Calculated properties

Task: estimate the rVV10 result for Au substituting for Li in ferroelectric LiNbO3 (R3c) (1 in 8) (remark: doubtful: it includes the strain energy of another functional's geometry).
Answer: substitution energy 5.62 eV

Task: estimate the HSE06 result for Pb4Hf2Ti2SeO11 (P1) (middle pair).
Answer: unit-cell edge length a 7.819 Å, unit-cell parameter b 9.204 Å, c lattice constant 10.67 Å and minimum Se–Se separation 3.900 Å

Task: estimate the PBEsol result for the (110) surface of TaNbW2 (P4/mmm) (6.8 Å film).
Answer: work function Φ 4.81 eV

Task: estimate the r²SCAN result for Sm2Mo2C3 (C2/m).
Answer: total magnetic moment per atom 1.59 μB/atom

Q: What does PBEsol give for the Sc8RuCu2(110) surface (C2/m) (slab thickness = 4.5 Å)?
A: The D(E) averaged from about 0.2 eV below to about 0.2 eV above EF is 1.371 states/eV per atom.

Q: What does HSEsol give for the Zr3CoGe2(001) surface (Pnma) (slab thickness = 10.4 Å)?
A: The calculated energy gap is 0.00 eV.

Q: What does HSE06 give for Hf2ZrC2N (P3m1)?
A: The D(E) averaged from about 0.4 eV below to about 0.4 eV above EF is 0.139 states/eV per atom.

Q: What does r²SCAN give for Sr2CdAs2 (Cmc2_1)?
A: The unit-cell edge length a is 4.462 Å, the unit-cell parameter b is 16.96 Å and the c lattice constant is 7.667 Å.
Measurements on Sr2CdAs2 (Cmc21) find a = 4.446, b = 16.904, c = 7.588 Å (single crystal, single-crystal X-ray diffraction, on the paper's own axes).

Q: What does r²SCAN give for Pd4AsN7 (R3)?
A: The calculated density is 6.820 g/cc, the avg. NN distance rNN is 1.611 Å, the unit-cell edge length a is 7.456 Å, the c lattice constant is 9.083 Å, the ⟨dNN⟩ for N is 1.275 Å and the ⟨dNN⟩ for As is 1.753 Å.

Task: estimate the r²SCAN+D4 result for the Rb3OI(11-20) surface (P6_3/mmc) (slab thickness = 7.7 Å).
Answer: EA 0.81 eV

Task: estimate the HSEsol result for the (11-20) surface of HgGa4As4S (R3m) (4.0 Å film) (remark: doubtful: the cells may differ in a second way, such as a distortion that only some of them made, so their differences needn't come from the stated change).
Answer: EA 3.64 eV

Q: What does HSE06 give for the ScHf2N3(10-10) surface (P-3m1) (slab thickness = 8.2 Å) (remark: doubtful: it includes the strain energy of another functional's geometry)?
A: The surface energy is 3.08 J/m².

Q: What does LDA give for the La2CoSi(11-20) surface (R3m) (slab thickness = 6.1 Å)?
A: The work function Φ is 3.11 eV.

Q: What does r²SCAN give for a thin film exposing the (100) face of ScPd7Ge2 (ca. 8 Å thick, in the ordered crystal's own setting, outermost Pd sites occupied by Pt)?
A: The work function Φ is 4.92 eV.

Q: What does HSE12 give for O_N (site 2 of 2) in Nb8CN3 (P-3m1) (substituted fraction x = 1/12)?
A: The D(E) averaged from about 0.4 eV below to about 0.4 eV above EF is 0.313 states/eV per atom.

Task: estimate the BEEF-vdW result for PtPd8 (I4/mmm).
Answer: D(E) averaged from about 0.2 eV below to about 0.2 eV above EF 2.141 states/eV per atom

Q: What does MS2 give for Mn2SeSO8 (Amm2)?
A: The calculated energy gap is 1.30 eV.

Task: estimate the DD-r²SCANH result for V_Pt⁰ (7-fold site) in Nb4Pt5Ge5 (C2) (28 atoms per supercell).
Answer: calculated width of the largest electronic gap close to EF 0.859 eV and calculated highest occupied to lowest unoccupied eigenvalue gap 0.859 eV

Task: estimate the r²SCAN result for the Pd2NiAu(10-10) surface (R-3m) (slab thickness = 4.0 Å).
Answer: work function Φ 4.96 eV

Q: What does PBEsol give for the PtCu2(10-10) surface (P-3m1) (slab thickness = 11.6 Å)?
A: The surface energy is 1.99 J/m².

Task: estimate the r²SCAN result for the ScBiO3(001) surface (P2_1/c) (slab thickness = 11.3 Å).
Answer: surface energy 0.49 J/m²

Q: What does PBEsol give for I_Te (next to 1 Ag and 3 Pt) in Pt3Ag3Te8 (R-3m) (substituted fraction x = 1/16)?
A: The D(E) averaged from about 0.4 eV below to about 0.4 eV above EF is 0.551 states/eV per atom.

Q: What does SevenNet-0 (machine-learned potential) give for HfNbTi2C4 (Cm)?
A: The compression modulus is 261 GPa.

Task: estimate the N12 result for Si_Bi in Sc4BBi2 (I4/mmm) (substituted fraction x = 1/10) (remark: doubtful: it includes the strain energy of another functional's geometry).
Answer: substitution energy 0.33 eV